Formula & Symmetry & System & Functional & Remark & Energy of formation [eV per atom] & measured \\
\hline
molybdenum ditelluride & - & sheet & r²SCAN+rVV10 & - & -0.22 & - \\
LaCoNiGe$_2$ (lanthanum cobalt nickel germanide) & P4/mmm & 2:2 superlattice & PET-OMat-S (machine-learned potential) & - & -0.64 & - \\
NbWAlC (niobium tungsten aluminum carbide) & P6$_3$mc & - & PBEsol & - & -0.33 & - \\
WSeTe & - & sheet & optB86b-vdW & doubtful: it includes the strain energy of another functional's geometry & -0.18 & - \\
tungsten ditelluride & - & sheet & rev-vdW-DF2 & - & 0.06 & - \\
yttrium oxychloride & P4/nmm & - & SevenNet-0 (machine-learned potential) & - & -3.11 & formation enthalpy = -1005 kJ/mol, or -3.472 eV/atom (powder, 298 K, solution calorimetry in 4 N HCl) \\
lanthanum scandate & P6$_3$/mmc & - & MACE-MPA-0 (machine-learned potential) & - & -3.64 & - \\
InGaSeTe & - & sheet & PBE+D3(BJ) & - & -0.26 & - \\
Ti2NbVCr2N6 & P3m1 & 1 + 1 superlattice & PET-OMat-S (machine-learned potential) & - & -1.06 & - \\
Sr$_2$ScReO$_6$ (strontium scandium rhenium oxide) & Fm$\bar{3}$m & - & SevenNet-l3i5 (machine-learned potential) & - & -2.65 & - \\
AlGaCO & R3m & 1:1 superlattice & MACE-MPA-0 (machine-learned potential) & - & -0.96 & - \\
ZrSSe & - & sheet & optB88-vdW & doubtful: it includes the strain energy of another functional's geometry & -1.57 & - \\
AlGaNP & Pm & 3 + 3 superlattice & PBE & - & -0.41 & - \\
Mn$_2$Cd$_2$AsPI$_2$ & P3m1 & 1:1 superlattice & r²SCAN+rVV10 & doubtful: it includes the strain energy of another functional's geometry & -0.34 & - \\
2H-barium manganite & P6$_3$/mmc & - & PBE & not the ground state & -2.27 & - \\
HfZnCd intermetallic & Imma & 1:1 superlattice & PBEsol & - & -0.03 & - \\